According to DFT-PBE, SnSiO4 (C2) (remark: doubtful) has a hole mass (harmonic mean over directions) of 6.589 m_e.
According to DFT-PBE, rock-salt MgS (Fm-3m, No. 225) (+5.4% shear strain between [001] and [110]) has a lowest optical phonon at the zone centre (negative if imaginary) of 222.4 cm⁻¹, a mean electronic relative permittivity of 5.430 and a long-wavelength refractive index (mean over directions) of 2.330. In experiments on unstrained MgS (Fm-3m), the refractive index is 2.268 (at 589 nm, 298 K). In experiments on unstrained MgS (rock-salt, Fm-3m), the electronic permittivity is 5.11.
According to GFN1-xTB (tight binding), 8H-SiC has a calculated band gap of 2.16 eV. When SiC (P63mc) is measured, the band gap is 2.8 eV (8-layer polytype, optical).
At the DFT-r2SCAN level, MnFe2Al2O7 (Cc, No. 9) shows a largest spin moment on one atom of 4.520 μB.